DFT results

* BaCaHfZrO6 in I-4: MACE-MPA-0 (machine-learned potential) atomic volume 14.2 Å^3/atom
* Ge2InO7Sc in #5: GGA-PBEsol atomic volume 12.7 Å^3/atom
* CGeSiSn in #156: GGA-PBE atomic volume 19.0 Å^3/atom
* Co2AgCu in P1: MACE-MPA-0 (machine-learned potential) atomic volume 13.1 Å^3/atom
* LiBiO3 in R-3: GGA-PBE atomic volume 13.1 Å^3/atom
* AuCd in #166: PET-OMat-S (machine-learned potential) atomic volume 19.6 Å^3/atom [expt.: AuCd (Pm-3m): volume = 18.30 Å³/atom (diffraction)]
* TiMo5 in P4/mmm: GGA-PBE atomic volume 15.8 Å^3/atom
* HfO8Ti2Zr in #3: PET-MAD-S 1.6 (machine-learned potential) atomic volume 12.8 Å^3/atom
* PdSe2 in #205: PET-OMat-S (machine-learned potential) atomic volume 20.7 Å^3/atom [expt.: PdSe2 (Pbca): volume = 21.20 Å³/atom (diffraction)]
* ordered GaS0.25Se0.75 in #8: PBE+D3(BJ) atomic volume 23.7 Å^3/atom
* N3NbTaV in #174: PET-OMat-S (machine-learned potential) atomic volume 10.9 Å^3/atom
* MoSi2-type AlAu2: DFT-LDA atomic volume 15.9 Å^3/atom
* Mg2H2O3 in P-3m1: CHGNet 0.3.0+D3(BJ) (machine-learned potential) atomic volume 8.3 Å^3/atom
* HfO5W in #6: PET-MAD-S 1.6 (machine-learned potential) atomic volume 13.5 Å^3/atom
* Si4VZr in #22: r²SCAN atomic volume 14.6 Å^3/atom
* W2MoCrN4 in Cm: GGA-PBEsol atomic volume 9.6 Å^3/atom
* TaNbP2 in P-6m2: PET-OMAD-S (machine-learned potential) atomic volume 15.5 Å^3/atom
* Cu3Ni in #221: PET-OMat-S (machine-learned potential) atomic volume 11.5 Å^3/atom
* zinc-blende AlP: CHGNet 0.3.0 (machine-learned potential) atomic volume 20.9 Å^3/atom
* ordered Sc0.8Al0.2N in #12: GGA-PBE atomic volume 11.0 Å^3/atom
* Al5Ga3In2N10 in #6: MACE-MPA-0+D3(BJ) (machine-learned potential) atomic volume 9.5 Å^3/atom
* TiAgAl2 in P4/mmm: PET-OMAD-S (machine-learned potential) atomic volume 15.8 Å^3/atom
* c-BP: GGA-PBEsol atomic volume 11.6 Å^3/atom [expt.: volume = 11.68 Å³/atom (diffraction)]
* CuY2Zn in #225: GGA-PBEsol atomic volume 20.5 Å^3/atom
* Cd5SeTe4 in Cm: PBE+D4 atomic volume 33.7 Å^3/atom
* Ge2HfO8Sn in #21: GGA-PBE atomic volume 12.6 Å^3/atom
* O4PTa in #65: GGA-PBE atomic volume 9.8 Å^3/atom
* ordered Si0.5Ge0.5O2 in #4: SevenNet-0 (machine-learned potential) atomic volume 16.2 Å^3/atom
* NbSe4Tl3 in #217: PET-MAD-S 1.6 (machine-learned potential) atomic volume 31.7 Å^3/atom
* Na3LiC2O6 in Cm: MACE-MPA-0 (machine-learned potential) atomic volume 12.4 Å^3/atom
* ordered InP0.5Sb0.5 in #160: SevenNet-0 (machine-learned potential) atomic volume 31.4 Å^3/atom
* Ca2O4Sn in #55: MACE-MPA-0 (machine-learned potential) atomic volume 13.5 Å^3/atom [expt.: volume = 13.02 Å³/atom (diffraction)]